Task: estimate the LDA result for Zn8S3O2SeTe2 (Pmm2).
Answer: DOS within ~0.4 eV of EF 0.118 states/eV per atom

Q: What does SG4 give for the (11-20) facet of ScKO2 (P63/mmc, #194) (4.8 Å film) (remark: doubtful: it includes the strain energy of another functional's geometry)?
A: The E_surf is 1.09 J m⁻².

Task: estimate the PBEsol result for a neutral Ag vacancy (next to 6 Ag and 8 Sc) in Sc3CoAg2 (Cmmm) (36-atom cell).
Answer: DOS within ~0.4 eV of EF 0.808 states/eV per atom

Task: estimate the PET-OMat-S (machine-learned potential) result for a neutral Sn-on-Al antisite in Hf5AlSn2 (C2/c) (32-atom cell, from the pure elements).
Answer: formation energy E_f -0.02 eV

Task: estimate the PBEsol result for Ba substituting for Ca in CaGe2O5 (P-1) (1 in 4).
Answer: ΔE_sub 1.04 eV

Q: What does DD-r2SCANH give for tetradymite-type Bi2Se2Te?
A: The calculated widest gap in the density of states around EF is 1.205 eV and the calculated occupied-unoccupied gap is 1.205 eV.
Measurements on Bi2Se2Te (alloy, R-3m) find a band gap of 0.25 eV (ARPES at 10-80 K).

Task: estimate the r2SCAN+D3(BJ)-ATM result for a neutral magnesium-on-zinc antisite defect in Zn2MgTe3 (I-4m2, #119) (30-atom cell, from the pure elements).
Answer: formation energy E_f -0.95 eV

Task: estimate the PBEsol result for HfMgN2 (P3m1, #156) (remark: doubtful).
Answer: me* 0.75 mₑ

Task: estimate the PBEsol result for BeSb2 (C2/c, #15).
Answer: formation energy 0.08 eV atom⁻¹

Q: What does vdW-DF-cx give for In5CoLa (P4/mmm, #123)?
A: The DOS within ~0.4 eV of EF is 0.489 states/eV per atom.

Task: estimate the LDA result for a two-dimensional structure of silver chromium thiophosphate (P2/c, #13) (2 layers) (remark: not the ground state).
Answer: maximum atom-resolved spin moment 3.193 μB

Task: estimate the OFR2 result for LiTi3Co8Si4 (Pm-3m).
Answer: spin polarisation of the electronic states near the Fermi level 77.07 % and maximum atom-resolved spin moment 0.714 μB

Task: estimate the vdW-DF result for a (010) film of Y2CuTe (about 11 Å thick (on the ordered crystal's own axes), with Se for the outermost Te).
Answer: DOS within ~0.2 eV of EF 0.874 states/eV per atom

Q: What does PBEsol give for a sheet of ZrF4?
A: The CBM depth below vacuum is 4.13 eV.

Q: What does PBEsol give for the (110) facet of CoFe2 (I4/mmm, #139) (4.0 Å film)?
A: The E_vac − EF is 4.87 eV.

Task: estimate the MACE-MPA-0 (machine-learned potential) result for a neutral cerium-site vacancy in Cd2AgCe (Fm-3m, #225) (32-atom cell, from the pure elements).
Answer: formation energy E_f 0.18 eV

Task: estimate the HSEsol result for the (0001) facet of magnesium orthovanadate (R-3m, #166) (4.6 Å film).
Answer: CBM depth below vacuum 2.88 eV

Q: What does PET-OMat-S (machine-learned potential) give for AuCu4Co3Ru (Imm2, #44)?
A: The bulk modulus B0 is 168 GPa.

Q: What does PBEsol give for Ga4In4SiP5Sb2 (Cm, #8) (close pair) (remark: doubtful)?
A: The pair interaction energy E_int (negative values indicate attraction) is -0.415 eV.

Q: What does MS0 give for Pb substituting for Nb in TiTaNb2Co8 (P-4m2) (1 in 4)?
A: The DOS within ~0.4 eV of EF is 0.791 states/eV per atom, the spin polarisation of the electronic states near the Fermi level is 32.06 % and the maximum atom-resolved spin moment is 1.228 μB.

Q: What does vdW-DF2 give for a bismuth dopant on a lead site in PbCaBa (Pnma, #62) (1 in 8) (remark: doubtful: it includes the strain energy of another functional's geometry)?
A: The ΔE_sub is -0.47 eV.

Task: estimate the LDA result for a cadmium dopant on an indium site (site 2 of 7) in GaIn7Se6S2 (P3m1, #156) (1 in 21).
Answer: calculated occupied-unoccupied gap 0.000 eV

Task: estimate the PBEsol+DMFT result for S substituting for P in Ni5InP (P4/mmm) (1 in 4).
Answer: largest screened d-shell local moment in the paramagnetic phase 0.054 μB and max. instantaneous d moment 0.986 μB

Q: What does r2SCAN give for nickel monoboride (Pnma, #62)?
A: The formation energy is -0.24 eV atom⁻¹.
Experiment gives NiB (orthorhombic, Cmcm) a formation enthalpy of -46.4 kJ/mol (298 K).